Computed values

zinc blende ZnSe [F-43m, No. 216], -4.5% (001) biaxial strain
functional: HSE06@PBE
computed bandgap: 2.13 eV
observed: unstrained ZnSe (F-43m): band gap 2.6 eV (0 K)

cubic AlB3P4 [P-43m, No. 215]
functional: HSE06
computed bandgap: 1.72 eV

trigonal Ti2C [R-3m, No. 166]
functional: PBE
computed bandgap: 0.00 eV

trigonal ordered Na0.75Li0.25S [P-3m1, No. 164], -2.4% (0001) biaxial strain
functional: PBEsol
computed bandgap: 1.14 eV

monoclinic potassium yttrium titanium oxide KYTi2O6 [Cm, No. 8], in the KLaTi2O6 lattice
functional: HSE06
computed bandgap: 3.68 eV

monoclinic Ga6Al2Te3Se3S2 [Pm, No. 6], P = 3 GPa
functional: PBE+D3(BJ)
computed bandgap: 0.49 eV

trigonal ScGa2B3As6 [P3m1, No. 156]
functional: rev-vdW-DF2
computed bandgap: 0.00 eV

monoclinic B5NP4 [Cm, No. 8], -3% uniaxial strain parallel to [010]
functional: PBEsol
computed bandgap: 0.42 eV

tetragonal strontium hafnium titanium oxide Sr3HfTiO7 [I4mm, No. 107], +1.5% uniaxial strain parallel to [001]
functional: PBE
computed bandgap: 1.91 eV

monoclinic Ge11Si [Cm, No. 8]
functional: HSE06
computed bandgap: 0.86 eV

tetragonal Na3AsSe4 [P-421c, No. 114]
functional: PBEsol
computed bandgap: 0.47 eV

hexagonal molybdenum nitride MoN [P-6m2, No. 187], in the NbN lattice
functional: PBE
computed bandgap: 0.00 eV
observed: unstrained MoN (phase not stated): band gap 0 eV (a metal, no gap)

ZrSn3S8, sheet
functional: LDA
computed bandgap: 0.60 eV

cubic Hf3GeO8 [P-43m, No. 215]
functional: r2SCAN
computed bandgap: 4.90 eV

cubic LaAlO3 [Pm-3m], +1% biaxial strain in the (001) plane
functional: revPBE+D3(BJ)
computed bandgap: 3.19 eV
observed: unstrained LaAlO3 (R-3c): band gap 5.6 eV (single crystal, optical measurement)

trigonal Sn2SiGe3 [P3m1, No. 156], +1.5% (0001) biaxial strain
functional: LDA
computed bandgap: 0.00 eV